Simulation summary

At the DFT (PBE) level, alpha-Si3N4 [P31c, trigonal] (-2.4% biaxial strain in the (10-10) plane, other dimensions held) shows a mean in-plane stress σ_∥ (positive = tensile) of -14.01 GPa.

According to DFT (PBE), LuV2Co2B [Cmm2, orthorhombic] has a volume of 13.2 Å3/atom.

At the LAK level, LaYAl2O6 [R32, rhombohedral] shows a CBM effective mass of 1.25 m0.

At the optB88-vdW level, TiSiC2 [P3m1, trigonal] shows a calculated E_g^dir of 1.439 eV.

At the WC+SOC level, cubic RbZnF3 shows a CBM effective mass of 0.42 m0.

According to PET-MAD-S 1.6 (machine-learned potential), ordered Si0.5Ge2.5N4 [Pm, monoclinic] (-1% uniaxial strain along [010]) has a volume of 11.9 Å3/atom.

According to DFT (PBEsol), SrCdZnAs2 [P3m1, trigonal] (+1% biaxial strain in the (0001) plane) (remark: doubtful: the gap is so narrow that the bands may be crossed or inverted) has a calculated E_g^dir of 0.081 eV.

At the DFT (PBEsol) level, Cd2Zn8S8TeSe [Pm] (-1.5% uniaxial strain along [100]) shows a longest center-to-vertex distance in the S coordination polyhedron of 2.517 angstrom and a ⟨ε_⊥⟩ of 0.456 %.

At the DFT (PBE) level, a two-dimensional structure of MnFeTe2 (-2% uniaxial strain in its plane, at right angles to a shortest lattice vector) shows a N(E) within ~0.2 eV of E_F of 0.598 states/eV per atom, a DOS spin polarization near E_F of 51.16 % and a largest on-site spin moment of 2.006 μB.

At the PET-OMat-S (machine-learned potential) level, In3PBi2 [P3m1] shows a bulk modulus K of 34 GPa.

According to DFT (PBEsol), TiNbAlC [P-6m2] (+3% uniaxial strain along [0001], other dimensions held) has a min. optical phonon freq. at Γ (imag. as negative) of 82.32 1/cm.

According to PET-OMat-S (machine-learned potential), ordered HgS0.5Se0.25Te0.25 [P1, triclinic] (P1 order with 58% unlike pairs) has a VRH shear modulus G of 13.61 GPa, a Young's modulus E in the Hill approximation of 36.84 GPa, a largest normal-mode wavenumber at the simulation cell's Brillouin-zone center of 235.2 1/cm, a configurational energy relative to the ordered Cm structure containing 46% unlike pairs of -6.858 meV atom⁻¹, a ν_VRH of 0.353 and an isotropic aggregate V_P of 2.853 km s⁻¹.

At the EAM (force field) level, hcp Re [P63/mmc, hexagonal] (+0.8% uniaxial strain along [1-100]) shows a ΔE vs. the undeformed cell of 1.294 meV atom⁻¹ and a uniaxial stress (+ tensile, − compressive) of 3.540 GPa.

According to DFT-LDA, ordered ZnSn0.5Ge0.5O3 [R3, rhombohedral] (+1% uniaxial strain along [0001]) has a volume of 10.4 Å3/atom.

At the PBE+U level, LiCoMoO4 [P4122, tetragonal] shows a largest on-site spin moment of 2.650 μB.

At the DFT (PBEsol) level, ThTi2O6 [C2/c] (remark: without LO-TO splitting) shows a highest Γ-point phonon frequency of 721 1/cm. As measured, ThTi2O6 (brannerite (monoclinic), C2/m) has a highest zone-centre phonon of 765 cm⁻¹ (ceramic, Raman spectroscopy).